HfS4Sn (C2/m) by PBE+D3(BJ) → volume per atom 22.3 A^3/atom
BiLa2Pt2Sb (P-4m2) by MACE-MPA-0+D3(BJ) (machine-learned potential) → volume per atom 26.2 A^3/atom
Li2TaNbO6 (R3) by PBE → volume per atom 10.9 A^3/atom
tantalum tetratelluride (P4/mcc) by PET-OMAD-S (machine-learned potential) → volume per atom 28.8 A^3/atom; vs measured: TaTe4 (P4cc): volume 28.89 Å³/atom (diffraction)
BiO3Y (P3m1) by PBE → volume per atom 14.8 A^3/atom
W2P3N (Cm) by r²SCAN → volume per atom 14.6 A^3/atom
Lu3TaO7 (C2221) by MACE-MPA-0 (machine-learned potential) → volume per atom 12.9 A^3/atom
TaNbN2 (P-6) by SevenNet-0 (machine-learned potential) → volume per atom 11.7 A^3/atom
ordered ZnS0.6Se0.4 (R3m) by PET-MAD-S 1.6 (machine-learned potential) → volume per atom 20.8 A^3/atom
3C-metallic silver by PBE → volume per atom 17.8 A^3/atom; vs measured: volume 17.06 Å³/atom (diffraction)
chalcopyrite lithium gallium ditelluride by PET-MAD-S 1.6+D3(BJ) (machine-learned potential) → volume per atom 29.2 A^3/atom
NiIr3Ge2Si2 (Fmm2) by SevenNet-0 (machine-learned potential) → volume per atom 14.3 A^3/atom
CuGeLi2 (F-43m) by PBE → volume per atom 13.2 A^3/atom
ordered SnSe0.625S0.375 (Cm) by rev-vdW-DF2 → volume per atom 26.4 A^3/atom
BrIn2P (Pmn2_1) by PBEsol → volume per atom 26.6 A^3/atom
MoN2V (P-3m1) by PET-OMat-S (machine-learned potential) → volume per atom 9.4 A^3/atom
WS3 (P4/ncc) by PET-OMat-S+D3(BJ) (machine-learned potential) → volume per atom 23.6 A^3/atom
ZrTaMoWSi8 (P2) by PBEsol → volume per atom 14.3 A^3/atom
ordered In0.75Ga0.25As (Cm) by MACE-MPA-0 (machine-learned potential) → volume per atom 28.3 A^3/atom
strontium metaplumbate (Imma) by SevenNet-0 (machine-learned potential) → volume per atom 15.5 A^3/atom; vs measured: SrPbO3 (Pnma): volume 14.54 Å³/atom (diffraction)
rock-salt GaAs (Fm-3m) by PBE → volume per atom 19.7 A^3/atom; vs measured: GaAs (F-43m): volume 22.59 Å³/atom (diffraction)
Zn3CdO4 (Pm-3m) by MACE-MPA-0 (machine-learned potential) → volume per atom 11.2 A^3/atom
3R-MoSSe (R3m) by PBE+D3(BJ) → volume per atom 18.4 A^3/atom
Bi3Br4O4Sb (I4mm) by SevenNet-l3i5+D3(BJ) (machine-learned potential) → volume per atom 20.4 A^3/atom